CoTe (space group P63/mmc), (10-10) surface, 6.7 Å film | GGA-PBE | electronic density of states near the Fermi level (within about 0.2 eV) 0.960 states/eV per atom
AlB2N3 (space group Cm), V_N (q = 0) (next to 1 B), 30-atom supercell, referenced to the pure elements | GGA-PBE | formation energy 4.2 eV
NbTiSrBaO6 (space group F-43m) | AM05 | electronic density of states near the Fermi level (within about 0.4 eV) 0.203 states/eV per atom | mixing energy relative to Sr2TiNbO6 and Ba2TiNbO6 in the I4/m structure 5.123 meV atom⁻¹
intermetallic TiRuAgAl (space group F-43m), (110) surface plane, film thickness 6.6 Å | GGA-PBEsol | work function φ 4.5 eV
Ge15Si (space group Pm), neutral Ge vacancy (site 15 of 15), 32-atom cell, Si-rich | MACE-MPA-0 (machine-learned potential) | formation energy 1.9 eV
tantalum pentoxide (Ta2O5) (space group Cmmm), (010) surface plane, film thickness 6.5 Å | PBE0@PBE | valence band maximum below the vacuum level 7.2 eV
TlInS2-III (space group P63/mmc), (11-20) surface, 5.7 Å film | LDA | computed smallest direct gap 0.930 eV; vs observed: bulk TlInS2 (monoclinic layered, C2/c): smallest direct gap 2.28 eV (300 K, optical measurements)
Cd3ZnSe4 (space group P3m1), (11-20) surface, 6.3 Å film | HSE06@PBE | valence band maximum below the vacuum level 6.4 eV
Co4SiGe (space group P21/m), (010) surface plane, film thickness 3.7 Å | LDA | net magnetic moment μ 0.8 μB/atom
LiPd2Sb (space group Fm-3m), (110) surface, 11.3 Å film | GGA-PBE | average nearest-neighbor distance 2.686 Å | film thickness t from the outermost nuclear positions 9.204 Å | shortest interatomic distance 2.592 Å
BST50 (BaSrTi2O6) (space group Pmm2) | GGA-PBEsol | computed largest spacing between adjacent energy levels near the Fermi level 1.862 eV | computed occupied-unoccupied gap 1.862 eV; vs observed: Ba0.5Sr0.5TiO3 (alloy, Pm-3m): optical gap 3.05 eV (film, spin-coated at 5500 rpm on Si, annealed at 850 C, Tauc plot from reflectance)
Ni2GeSi (space group P21), (100) surface plane, film thickness 4.5 Å | RPBE | work function φ 4.3 eV
intermetallic TiCoCuAl (space group P4mm), (110) surface plane, film thickness 9.9 Å | r2SCAN+rVV10 | electronic density of states near the Fermi level (within about 0.2 eV) 0.663 states/eV per atom
intermetallic Ti2CuAl (space group Cmmm), V_Cu (q = 0), 32-site supercell | vdW-DF2 | electronic density of states near the Fermi level (within about 0.4 eV) 1.037 states/eV per atom
TiIrO4 (titanium iridium oxide) (space group P21/c), (010) surface plane, film thickness 4.6 Å | SevenNet-l3i5 (machine-learned potential) | surface energy σ 1.1 J m-2
intermetallic Li3In (space group Fm-3m), (110) surface plane, film thickness 7.0 Å | GGA-PBE | work function φ 3.4 eV